First-principles data

Q: What does DFT-HSE06 give for SrTa<sub>4</sub>O<sub>11</sub> (space group P6<sub>3</sub>22)?
A: The a-axis lattice constant is 6.254 Å and the c-axis lattice parameter is 12.33 Å.
In experiments on it, a = 6.254, c = 12.332 Å (295 K, diffraction).